Simulation summary

Formula; Symmetry; System; Functional; Remark; Result; lab value
AlCaLaSn; Amm2; same cell size and shape as CaLaGaSn; AM05; -; "mean density of states in a window of roughly ±0.2 eV centred on EF 0.586 states/eV per atom; average Fermi velocity 2.986 10⁵ m/s"; -
TiNbTe; P4/nmm; -; LDA; -; mean density of states in a window of roughly ±0.2 eV centred on EF 0.838 states/eV per atom; -
FeCo4Pt; P6/mmm; +3% shear strain between [0001] and [11-20]; r²SCAN; doubtful: the average over energy may be far from the value at the Fermi level itself, and can even change the other way; mean density of states in a window of roughly ±0.2 eV centred on EF 0.729 states/eV per atom; -
CoMnNi2Pd2; P2/m; [010] axis strained uniaxially by +0.75%; r²SCAN; -; "mean density of states in a window of roughly ±0.2 eV centred on EF 0.661 states/eV per atom; spin polarization around the Fermi energy -54.85 %; largest atomic spin magnetic moment 3.729 μ_B; strain-induced change in total energy 0.332 meV atom⁻¹; uniaxial stress (tension positive) 0.928 GPa"; -
Pb3HgTe4; P4/mmm; -; BLYP; -; mean density of states in a window of roughly ±0.2 eV centred on EF 0.454 states/eV per atom; -
Pd4CuIn5; P3m1; -2% biaxial strain in the (0001) plane; LDA; -; mean density of states in a window of roughly ±0.2 eV centred on EF 0.434 states/eV per atom; -
InPdPtY; P6_3mc; -; LDA; -; mean density of states in a window of roughly ±0.2 eV centred on EF 0.559 states/eV per atom; -
BCo2; I4/mcm; -1.2% equibiaxial strain in (001); r²SCAN; -; "mean density of states in a window of roughly ±0.2 eV centred on EF 0.437 states/eV per atom; spin polarization around the Fermi energy -41.59 %; largest atomic spin magnetic moment 1.419 μ_B"; unstrained BCo2 (tetragonal I4/mcm): ordered moment = 0.76 μB (for Co, magnetization)
BiF6Ti; R-3; [0001] axis strained uniaxially by +0.75%; r²SCAN; -; "mean density of states in a window of roughly ±0.2 eV centred on EF 0.654 states/eV per atom; spin polarization around the Fermi energy 100 %; largest atomic spin magnetic moment 0.899 μ_B; strain-induced change in total energy 0.187 meV atom⁻¹; uniaxial stress (tension positive) 0.246 GPa"; -
Pt5Ag; P4/mmm; +1.6% biaxial strain in the (100) plane, other dimensions held; HLE17; -; mean density of states in a window of roughly ±0.2 eV centred on EF 1.459 states/eV per atom; -
Al6Cu3Ru; P3m1; applied [1-100]–[0001] shear of +2.4%; r²SCAN; -; "mean density of states in a window of roughly ±0.2 eV centred on EF 0.195 states/eV per atom; strain-induced change in total energy 2.106 meV atom⁻¹; σ_shear 1.881 GPa"; -
Hf6Al2PN; C2/m; -; HSE06; -; mean density of states in a window of roughly ±0.2 eV centred on EF 0.396 states/eV per atom; -
GdO2; Fm-3m; -; r²SCAN; -; "mean density of states in a window of roughly ±0.2 eV centred on EF 0.738 states/eV per atom; average Fermi velocity 2.633 10⁵ m/s; spin polarization around the Fermi energy 100 %; largest atomic spin magnetic moment 6.853 μ_B; structural energy difference relative to the C2/m form 228.3 meV atom⁻¹"; -
BaBiCaO6Sn; F-43m; at 6 GPa; GGA-PBEsol; -; mean density of states in a window of roughly ±0.2 eV centred on EF 0.104 states/eV per atom; -
AsInS2; R-3m; -; HSE06; -; "mean density of states in a window of roughly ±0.2 eV centred on EF 0.159 states/eV per atom; average Fermi velocity 9.496 10⁵ m/s"; -
BaO6PbRuSr; F-43m; -; GGA-PBEsol; not the ground state; "mean density of states in a window of roughly ±0.2 eV centred on EF 0.225 states/eV per atom; spin polarization around the Fermi energy -47.16 %; largest atomic spin magnetic moment 2.002 μ_B"; -
AuCrPd3; C2/c; spin-restricted; GGA-PBEsol; -; "mean density of states in a window of roughly ±0.2 eV centred on EF 1.037 states/eV per atom; energy relative to the FM-initialized state 442.7 meV per Cr atom"; -
CeGa; R-3m; -; LDA; -; "mean density of states in a window of roughly ±0.2 eV centred on EF 1.372 states/eV per atom; average Fermi velocity 3.381 10⁵ m/s"; -
Mg2NY6; Fm-3m; -1.6% equibiaxial strain in (001); TASK; -; mean density of states in a window of roughly ±0.2 eV centred on EF 0.537 states/eV per atom; -
NiCu5Pd3; Imm2; -; GGA-PBEsol; -; mean density of states in a window of roughly ±0.2 eV centred on EF 0.659 states/eV per atom; -
Al3NbPt2; P4/mmm; -; GGA-PBEsol; -; "mean density of states in a window of roughly ±0.2 eV centred on EF 0.429 states/eV per atom; polycrystalline shear modulus in the Voigt-Reuss-Hill approximation 57.04 GPa; isotropic Young's modulus in the Voigt–Reuss–Hill (VRH) scheme 155.0 GPa; C11 238.3 GPa; C12 152.6 GPa; C13 157.5 GPa"; -
MoNiV2; P4/mmm; -; GGA-PBEsol; -; "mean density of states in a window of roughly ±0.2 eV centred on EF 1.266 states/eV per atom; average Fermi velocity 2.430 10⁵ m/s; polycrystalline shear modulus in the Voigt-Reuss-Hill approximation 83.34 GPa; isotropic Young's modulus in the Voigt–Reuss–Hill (VRH) scheme 223.0 GPa; C11 337.5 GPa; C12 155.2 GPa"; -
Ge2Nb2SiTi3Zr; Amm2; +2.4% biaxial (010) strain at constant perpendicular cell length; LDA; -; mean density of states in a window of roughly ±0.2 eV centred on EF 0.380 states/eV per atom; -
CoIn2Mg2PdZr2; P-4m2; -; r²SCAN; -; mean density of states in a window of roughly ±0.2 eV centred on EF 0.387 states/eV per atom; -